1. ZrGaAl2 (space group I4/mmm): hybrid DFT (HSE06) elastic Debye temperature θ$_{D}$ 526.4 K
2. Li$_{3}$SbSe$_{4}$ (space group I$\bar{4}$2m, #121): PET-OMAD-S (machine-learned potential) volume 24.7 Å3/atom
3. ordered Mg$_{2}$Si$_{0.5}$Ge$_{0.5}$O$_{4}$ (space group P3m1, #156): DFT (LDA) calculated smallest valence-to-conduction band gap at the same k-point 3.987 eV
4. Mg2GeO4 (space group Fd-3m), +1.5% uniaxial strain along [001]: DFT (r2SCAN) volume 10.1 Å3/atom [experiment: unstrained Mg2GeO4 (Fd-3m): volume 10.01 Å³/atom (diffraction)]